DFT results

Compound; Symmetry; System; lab value; Method; Calculated min. direct gap [eV]
α-MgCl2; R-3m; +1.2% biaxial strain in the (0001) plane; unstrained MgCl2 (R-3m): band gap 7.5 eV (estimated from Cl K X-ray emission and absorption spectra); HSE06@PBE; 6.784
CdSSeZn; Cm, monoclinic; -; Cd0.5Zn0.5S0.5Se0.5 (wurtzite, P63mc): band gap 2.45 eV (film, 300 K, optical transmission); PBE+D3(BJ); 0.986